Calculated properties

We ran DFT (LDA) on Fe1 Li1 P1 [No. 129] ([001] axis strained uniaxially by -3%) and found that its V/N is 12.3 Å³ per atom.
We ran vdW-DF-cx on 1T-PtSe2 [P-3m1] (-3% biaxial strain in the (0001) plane) and found that its V/N is 19.8 Å³ per atom. Experiment gives unstrained PtSe2 (P-3m1) a volume of 20.18 Å³/atom (diffraction).
When ordered Cd0.5Zn0.5S0.5Se0.5 [No. 25] is calculated with DFT (LDA), the V/N is 22.8 Å³ per atom.
When Sr2SnPbO6 [P4/mmm] is calculated with MACE-MPA-0 (machine-learned potential), the V/N is 14.9 Å³ per atom.
When Al6 Ta1 Ti2 [No. 21] is calculated with MACE-MPA-0 (machine-learned potential), the V/N is 16.7 Å³ per atom.
We ran SevenNet-0 (machine-learned potential) on ordered Mg0.5Zn0.5O [No. 8] ([010] axis strained uniaxially by -2.4%) and found that its V/N is 12.3 Å³ per atom.
We ran GFN1-xTB (tight binding) on InGaAl3P5 [Imm2] (-1.2% biaxial strain in the (010) plane) and found that its V/N is 22.2 Å³ per atom.
When ordered MgS0.5Se0.5 [No. 156] is calculated with DFT-PBE, the V/N is 24.9 Å³ per atom.
When ordered Si0.5Ge0.5O2 [No. 65] is calculated with PET-OMat-S+D3(BJ) (machine-learned potential), the V/N is 8.7 Å³ per atom.
When Cu1 N2 Rb1 Ti1 [No. 115] (+1.6% biaxial strain parallel to (110)) is calculated with DFT-PBEsol, the V/N is 16.8 Å³ per atom.
We ran SevenNet-l3i5 (machine-learned potential) on C1 Si1 Ti2 [No. 166] and found that its V/N is 13.0 Å³ per atom.
We ran DFT-PBEsol on MgZn2O3 [Imm2] and found that its V/N is 11.8 Å³ per atom.
When wurtzite cadmium sulphide is calculated with DFT-PBE, the V/N is 26.0 Å³ per atom. In experiments on CdS (P63mc), the volume is 25.12 Å³/atom (diffraction).
We ran DFT-PBEsol on Nb2 Pd3 Se8 [No. 55] (pressurized to 1.5 GPa) and found that its V/N is 21.0 Å³ per atom.
When ordered Si0.5Ge0.5 [No. 186] (-3% biaxial strain parallel to (0001)) is calculated with DFT-PBEsol, the V/N is 20.4 Å³ per atom.
We ran SevenNet-0 (machine-learned potential) on Be2 Ge1 Li2 S1 [No. 99] and found that its V/N is 13.2 Å³ per atom.
We ran DFT-r2SCAN on Ge3N4 (germanium(IV) nitride) [No. 220] (pressurized to 15 GPa) and found that its V/N is 10.6 Å³ per atom.
We ran DFT-PBE on ordered Hf0.25Zr0.25Ti0.5O2 [No. 21] and found that its V/N is 13.0 Å³ per atom.
When Ca1 O2 Zn1 [No. 156] is calculated with rigid-ion Morse (force field), the V/N is 15.0 Å³ per atom.
When Al1 Li2 Sb1 Zn2 [No. 160] is calculated with DFT (LDA), the V/N is 17.6 Å³ per atom.
We ran DFT-PBEsol on Ag1 F2 Li1 [No. 166] and found that its V/N is 10.8 Å³ per atom.
We ran DFT (LDA) on ordered PbGe0.25Sn0.75 [No. 3] and found that its V/N is 35.8 Å³ per atom.
When O6 Pb1 Ti1 Y2 [No. 155] is calculated with MACE-MPA-0+D3(BJ) (machine-learned potential), the V/N is 14.8 Å³ per atom.
We ran PET-OMAD-S (machine-learned potential) on ordered Sn0.125Si0.375Ge0.5 [No. 38] (-3% biaxial strain parallel to (010)) and found that its V/N is 22.1 Å³ per atom.